First-principles data

## LiScIrAs (F-43m)
WC results
calculated band gap: 0.0 eV

## InBSb$_2$ (P$\bar{4}$m2, tetragonal), uniaxially strained by +2% along [100]
r²SCAN results
calculated band gap: 0.0 eV

## BaZrAs2O8 (P-3)
r²SCAN results
remark: doubtful
hole mass (harmonic mean over directions): 2.203 m_e

## Zr$_2$Pt$_2$GaAs (I$\bar{4}$2d, tetragonal), in the Zr$_2$Pt$_2$GaSb lattice
HISS results
calculated smallest direct gap: 1.435 eV

## SnGeO$_4$ (I$\bar{4}$m2, tetragonal), (001) plane strained biaxially by +2%
PET-OMAD-S (machine-learned potential) results
energy relative to the unstrained cell: 6.930 meV/atom
mean in-plane stress, positive in tension: 4.459 GPa

## Ba3SrO4 (Cmmm)
HISS results
calculated band gap: 4.0 eV

## SrCu$_3$Si$_2$ (P6/mmm, hexagonal), in the SrPt$_3$Si$_2$ lattice
r²SCAN results
resistivity from phonons at 300 K (in the basal plane): 35.09 μΩ cm
resistivity from phonons at 300 K (along c): 20.80 μΩ cm
electron-phonon coupling constant λ: 0.828
electrons' mean free path at 300 K: 4.161 nm

## CuF$_3$ (copper(III) fluoride) (P6$_3$22, hexagonal)
WC results
lowest optical phonon at the zone centre (negative if imaginary): 148.1 cm⁻¹

## Cu$_{10}$SnGe (C2/m, monoclinic)
LDA results
density of states within about 0.4 eV of the Fermi level: 0.286 states/eV per atom

## Sn$_6$SiO$_8$ (F$\bar{4}$3m, cubic)
MS1 results
remark: doubtful: it includes the strain energy of another functional's geometry
energy of formation: -1.6 eV/atom

## CrB-type niobium monoboride (Cmcm, orthorhombic), (001) plane strained biaxially by +1.6%
r²SCAN+D3(BJ) results
density of states within about 0.2 eV of the Fermi level: 0.235 states/eV per atom
mean Fermi velocity: 6.114 10⁵ m/s
energy relative to the unstrained cell: 10.44 meV/atom
mean in-plane stress, positive in tension: 8.988 GPa

## Cs$_2$V$_2$Br$_5$Cl (Amm2, orthorhombic)
r²SCAN results
remark: not the ground state
energy of formation: -1.8 eV/atom

## Sc$_3$ZnAl$_3$Ge$_2$ (P$\bar{6}$2m, hexagonal)
PET-OMAD-S (machine-learned potential) results
bulk modulus: 87 GPa

## Be$_2$PN$_3$ (Cmc2$_1$, orthorhombic), uniaxial [001] strain of +1.5%, laterally clamped
r²SCAN+D3(BJ)-ATM results
remark: without LO-TO splitting
top optical phonon: 1023 cm-1

## WMoRuCu (Pmm2, orthorhombic)
MACE-MPA-0 (machine-learned potential) results
remark: without LO-TO splitting
top optical phonon: 220 cm-1

## Ruddlesden-Popper Sr2TiO4 (I4/mmm), +3.6% shear strain between [110] and [001]
DD-r²SCANH results
calculated smallest direct gap: 4.413 eV

## 1T-hafnium diselenide (P$\bar{3}$m1, trigonal), at 6 GPa
rev-vdW-DF2 results
volume: 22 Å³/atom

## Sr$_2$PtZn (R3m, rhombohedral)
r²SCAN results
phonon-limited resistivity at 300 K: 15 μΩ cm

## Mn$_3$FeAl$_4$ (P4/mmm, tetragonal), (110) plane strained biaxially by +3%
GGA-PBEsol results
remark: without LO-TO splitting
top optical phonon: 368 cm-1

## Zn$_5$S$_3$Te$_2$ (Imm2, orthorhombic)
r²SCAN results
energy of formation: -0.8 eV/atom

## CdZn$_3$Se$_4$ (Pmm2, orthorhombic)
HSE06 results
calculated smallest direct gap: 2.105 eV
experiment: CdZn3Se4 (alloy, F-43m): band gap = 2.46 eV (film, 15 K, photoluminescence)

## Ga$_8$TeSe$_7$ (P3m1, trigonal), uniaxially strained by -1.5% along [11$\bar{2}$0]
PET-MAD-S 1.6+D3(BJ) (machine-learned potential) results
volume: 25 Å³/atom

## LaAlSe$_2$ (Pmn2$_1$, orthorhombic)
r²SCAN results
hole mass (harmonic mean over directions): 0.453 m_e

## Sc$_6$As$_3$TeSe$_2$ (C2/m, monoclinic)
GGA-PBEsol results
bulk modulus: 86 GPa